Computed values

| Formula | Space group | Case | Theory | Result | observed |
|---|---|---|---|---|---|
| Ni3Pb2S2 | R-3m | - | optB88-vdW | V/N 18.2 Å³/atom | volume = 17.51 Å³/atom (diffraction) |
| Nb2CAs MAX phase | - | - | SCAN | density of states within about 0.2 eV of the Fermi energy 0.329 states/eV per atom | - |
| Sn3S2Se4 | C2/m | ordered C2/m structure with 56% unlike-atom pairs | PET-OMat-S+D3(BJ) (machine-learned potential) | V/N 24.8 Å³/atom | - |
| ScGaN2 | P3m1 | in the unit cell of ScAlN2 | HSE06 | computed smallest valence-to-conduction band gap at the same k-point 3.666 eV | - |